First-principles data

compound  symmetry  system  method  remark  result  experiment
(0 1 0) FeTa2O6 surface  C2/m, no. 12  7.5 Å slab  GGA-PBEsol  -  net spin moment 0.4 μB/atom  -
1T-TaS2  -  Zn_Ta, x_Zn = 11.1%  DFT-LDA  -  electronic density of states near the Fermi level (within about 0.4 eV) 0.393 states/eV per atom  -
Y4Ni3PdAs4  Pmm2, no. 25  -  GGA-PBEsol  doubtful: the cell and its end members may not have kept one structure  mixing enthalpy with respect to Pnma YPdAs and Pnma YNiAs 21.89 meV atom⁻¹  -
Sc4CoSb  C2/c  -  r²SCAN  -  lattice parameter a 8.274 angstrom; cell length b 12.38 angstrom; c lattice constant 5.578 angstrom  -
(1 0 1) V8Sn surface  I4/mmm, no. 139  5.8 Å slab  GGA-PBEsol  -  electron work function 3.9 eV  -
MgLa14Bi  P4/mmm, no. 123  neutral v_La (site 3 of 5), 32-atom supercell, elemental reference states  GGA-PBEsol  -  formation enthalpy 1.4 eV  -
(11-20) CrAlF6 surface  R-3, no. 148  12.4 Å slab  GGA-PBEsol  -  EA 6.5 eV  -
(1 0 0) theta-Al2O3 surface  -  22.9 Å slab  r²SCAN  -  ionization potential 7.1 eV  -
(1 0 0) LaZn4 surface  Cmcm, no. 63  6.2 Å slab  GGA-PBEsol  -  electron work function 3.9 eV  -
Y8ZnP3Te4  R-3m, no. 166  -  r²SCAN  -  electronic density of states near the Fermi level (within about 0.4 eV) 0.401 states/eV per atom  -
(1 0 0) Co3PtNi2 surface  C2/m, no. 12  11.4 Å slab  PBEsol+DMFT  -  maximum long-time d-shell magnetic moment in the paramagnetic phase 1.579 Bohr magnetons; maximum short-time (τ = 0) d-shell moment 1.887 Bohr magnetons; quasiparticle mass enhancement factor m*/mb 3.212  -
Cu2GeSe3  P31m, no. 157  neutral v_Cu (site 2 of 2), supercell size: 36 atoms  r²SCAN+SOC  -  electronic density of states near the Fermi level (within about 0.4 eV) 0.405 states/eV per atom  -
(1 0 0) KCO2H surface  Cmcm, no. 63  11.7 Å slab  DFT-LDA  -  EA 3.2 eV  -
(0 0 1) KInGe2O6 surface  C2/c, no. 15  5.4 Å slab  GGA-PBEsol  -  theoretical E_gap 1.0 eV  -
Sc4AsTe3  Cmmm  Sb substituting for As, 1 in 4  DFT-LDA  doubtful: it includes the strain energy of another functional's geometry  substitution energy E_sub 1.1 eV  -
(0 1 0) ordered CdS0.2Te0.8 surface  Cm, no. 8  9.0 Å slab  HSE  -  theoretical lowest direct bandgap 2.228 eV  -
(1 1 0) CoAgAl surface  I4mm, no. 107  8.2 Å slab  GGA-PBEsol  -  electronic density of states near the Fermi level (within about 0.2 eV) 0.817 states/eV per atom  -
CdHg6SeTeS5  Cm  -  HSE  -  theoretical E_gap 0.0 eV  -
HfTaSnSe6  Cm  neutral H interstitial, 27-atom cell, from the pure elements  rVV10  -  formation enthalpy 0.4 eV  -
Ca2MnI6  P-31m, no. 162  free-standing 2D crystal, 2 layers thick  r²SCAN+rVV10  -  net spin moment 0.6 μB/atom  -
(0 0 1) Mn2Ni4Zn3 surface  C2/m, no. 12  22.1 Å slab  AM05  -  net spin moment 0.8 μB/atom  -
Sc4AgZn2In  R-3m, no. 166  Ga_Zn, sublattice concentration 1/8  SevenNet-l3i5 (machine-learned potential)  -  substitution energy E_sub -0.5 eV  -
Y5Zn2Bi  I4/mcm, no. 140  neutral v_Zn, 32-atom supercell, elemental reference states  r²SCAN  -  formation enthalpy 1.8 eV  -
monoclinic ZrO2  P21/c  -  DFT-LDA  -  theoretical largest energy gap near the Fermi level 3.459 eV; theoretical energy of the lowest unoccupied state relative to the highest occupied state 3.459 eV  band gap = 5.5 eV